ordered Si0.5Sn0.5 (No. 69) | GFN1-xTB (tight binding) (remark: doubtful: it relaxed to a cell whose proportions differ from the given one's by over 8%; without LO-TO splitting) | highest optical phonon frequency at Γ: 496 cm⁻¹
NbN (I41md) | DFT (PBE) (remark: without LO-TO splitting) | highest optical phonon frequency at Γ: 570 cm⁻¹
Ru3NiCuAl3 (Amm2) | MACE-MPA-0 (machine-learned potential) (remark: without LO-TO splitting) | highest optical phonon frequency at Γ: 333 cm⁻¹
CsSbI4 (No. 65) | PET-MAD-S 1.6 (machine-learned potential) (remark: without LO-TO splitting) | highest optical phonon frequency at Γ: 143 cm⁻¹
Cs2Sn2Cl3Br3 (P-4m2) | DFT (PBE) (remark: without LO-TO splitting) | highest optical phonon frequency at Γ: 182 cm⁻¹
Li2CuNbO4 (No. 187) | MACE-MPA-0 (machine-learned potential) (remark: without LO-TO splitting) | highest optical phonon frequency at Γ: 670 cm⁻¹
Hg3S2Se (C2) | MACE-MPA-0+D3(BJ) (machine-learned potential) (remark: without LO-TO splitting) | highest optical phonon frequency at Γ: 319 cm⁻¹
Mg2ZnO3 (No. 164) | SevenNet-0 (machine-learned potential) (remark: without LO-TO splitting) | highest optical phonon frequency at Γ: 594 cm⁻¹
GaAlNAs (No. 156) | PET-OMAD-S (machine-learned potential) (remark: without LO-TO splitting) | highest optical phonon frequency at Γ: 508 cm⁻¹
WMoSe4, sheet, +2% biaxial strain in its plane | GFN1-xTB (tight binding) (remark: without LO-TO splitting) | highest optical phonon frequency at Γ: 300 cm⁻¹
AuMn (No. 221), cell parameters taken from VMn | DFT (PBEsol) (remark: without LO-TO splitting) | highest optical phonon frequency at Γ: 319 cm⁻¹
ordered Sn0.3Ge0.4Si0.3 (No. 160) | GFN1-xTB (tight binding) (remark: without LO-TO splitting) | highest optical phonon frequency at Γ: 396 cm⁻¹
BaAl2HfO6 (No. 155) | MACE-MPA-0 (machine-learned potential) (remark: without LO-TO splitting) | highest optical phonon frequency at Γ: 739 cm⁻¹
AgAuO (No. 123) | SevenNet-0 (machine-learned potential) (remark: without LO-TO splitting) | highest optical phonon frequency at Γ: 440 cm⁻¹
tetragonal thallium monosulfide (No. 140), cell parameters taken from TlSe | DFT-LDA (remark: without LO-TO splitting) | highest optical phonon frequency at Γ: 291 cm⁻¹
NbW3S4Se4 (No. 156) | GFN1-xTB (tight binding) (remark: without LO-TO splitting) | highest optical phonon frequency at Γ: 421 cm⁻¹
Bi3Fe3S8 (No. 166) | MACE-MPA-0 (machine-learned potential) (remark: without LO-TO splitting) | highest optical phonon frequency at Γ: 266 cm⁻¹
ZrWSi2 (No. 47) | PET-OMAD-S (machine-learned potential) (remark: without LO-TO splitting) | highest optical phonon frequency at Γ: 432 cm⁻¹
dhcp palladium | DFT (PBEsol) (remark: without LO-TO splitting) | highest optical phonon frequency at Γ: 229 cm⁻¹
Nb6PtAl (No. 200) | PET-OMAD-S (machine-learned potential) (remark: without LO-TO splitting) | highest optical phonon frequency at Γ: 275 cm⁻¹
InGaAsSb (No. 160) | MACE-MPA-0 (machine-learned potential) (remark: without LO-TO splitting) | highest optical phonon frequency at Γ: 204 cm⁻¹
WMoS2Se2 (P3m1), -4.5% biaxial strain in the (0001) plane, other dimensions held | PBE+D3(BJ) (remark: without LO-TO splitting) | highest optical phonon frequency at Γ: 455 cm⁻¹
Li2GaInI6 (No. 225) | PET-OMat-S (machine-learned potential) (remark: without LO-TO splitting) | highest optical phonon frequency at Γ: 125 cm⁻¹
rutile tin(IV) oxide, under uniaxial strain of -3% in the [001] direction | DFT (PBE) (remark: without LO-TO splitting) | highest optical phonon frequency at Γ: 729 cm⁻¹; vs experiment: unstrained SnO2 (P42/mnm): highest zone-centre phonon 781 cm⁻¹ (Raman)